Sr3SiO5 (I4/mcm)
functional: r2SCAN meta-GGA
volume per atom: 14 Å³ per atom
expt.: Sr3SiO5 (P4/ncc): volume = 14.45 Å³/atom (diffraction)

ZrMoP (P-62m, no. 189)
functional: r2SCAN meta-GGA
volume per atom: 16 Å³ per atom

YTa₅Ru₄ (P4/mmm, no. 123)
functional: r2SCAN meta-GGA
volume per atom: 17 Å³ per atom

KLaHfO₄ (P-42₁m, no. 113)
functional: r2SCAN meta-GGA
volume per atom: 16 Å³ per atom

Al₂TeSe₂ (Cc, no. 9)
functional: HSE06+D3
volume per atom: 25 Å³ per atom

CaPtSi (I41md)
functional: r2SCAN meta-GGA
volume per atom: 21 Å³ per atom

AcPd₂Ga (Pnma, no. 62)
functional: r2SCAN meta-GGA
volume per atom: 21 Å³ per atom

AcRu₄B₄ (P4₂/n, no. 86)
functional: r2SCAN meta-GGA
volume per atom: 13 Å³ per atom

MgMnAu₅Zn₃ (P6₃mc, no. 186)
functional: r2SCAN meta-GGA
volume per atom: 17 Å³ per atom

K2SiP2 (Ibam)
functional: r²SCAN+rVV10
volume per atom: 27 Å³ per atom

rock-salt caesium hydride
functional: r2SCAN meta-GGA
volume per atom: 32 Å³ per atom
expt.: volume = 32.40 Å³/atom (diffraction)

α-quartz-type gallium(III) arsenate (P3₁21, no. 152)
functional: r2SCAN meta-GGA
volume per atom: 14 Å³ per atom
expt.: volume = 13.61 Å³/atom (173 K, diffraction)

Al4CO4 (Cmc21)
functional: r2SCAN meta-GGA
volume per atom: 12 Å³ per atom
expt.: volume = 12.46 Å³/atom (diffraction)

FeCo2Ni (Fm-3m)
functional: r2SCAN meta-GGA
volume per atom: 11 Å³ per atom

Ca₂Ti₂O₅Cl₂ (I4/mmm, no. 139)
functional: rev-vdW-DF2
volume per atom: 15 Å³ per atom

Sc2RuIn (P4/mmm)
functional: r²SCAN+rVV10
volume per atom: 19 Å³ per atom
expt.: volume = 19.23 Å³/atom (293 K, diffraction)

Li₈HgCd₃Cl₁₆ (Pm, no. 6)
functional: r²SCAN+rVV10
volume per atom: 20 Å³ per atom

ordered K₀.₅Na₀.₅N₃ (C2/m, no. 12)
functional: r²SCAN+rVV10
volume per atom: 16 Å³ per atom

TaCo₂Ni (Ama2, no. 40)
functional: r2SCAN meta-GGA
volume per atom: 12 Å³ per atom

OsSi₄P₄ (P1, no. 1)
functional: r²SCAN+rVV10
volume per atom: 17 Å³ per atom

Li₂ZnSnS₄ (Pc, no. 7)
functional: r2SCAN meta-GGA
volume per atom: 21 Å³ per atom

ordered W₀.₂₅Mo₀.₇₅Se₂ (P6₃/mmc, no. 194)
functional: r²SCAN+rVV10
volume per atom: 21 Å³ per atom

CaIrSi₃ (I4mm, no. 107)
functional: r2SCAN meta-GGA
volume per atom: 17 Å³ per atom

ScZr₂Si₄Te₂ (I4/mmm, no. 139)
functional: r2SCAN meta-GGA
volume per atom: 22 Å³ per atom

ZrIrSi (Pnma)
functional: r2SCAN meta-GGA
volume per atom: 16 Å³ per atom

Au₃PS₄ (Pmn2₁, no. 31)
functional: DFT (PBE)
volume per atom: 27 Å³ per atom

MgReF6 (R-3)
functional: r2SCAN meta-GGA
volume per atom: 13 Å³ per atom

EuSiF (R-3m, no. 166)
functional: r2SCAN meta-GGA
volume per atom: 19 Å³ per atom

BaPt₂Ag₂ (I4/mmm, no. 139)
functional: DFT (PBE)
volume per atom: 23 Å³ per atom

Fe₂AsS₃ (Pm, no. 6)
functional: r2SCAN meta-GGA
volume per atom: 14 Å³ per atom

NaCl-type scandium monobismuthide
functional: r²SCAN+rVV10
volume per atom: 27 Å³ per atom

Tb2Ni2PbSb (P-4m2)
functional: r2SCAN meta-GGA
volume per atom: 22 Å³ per atom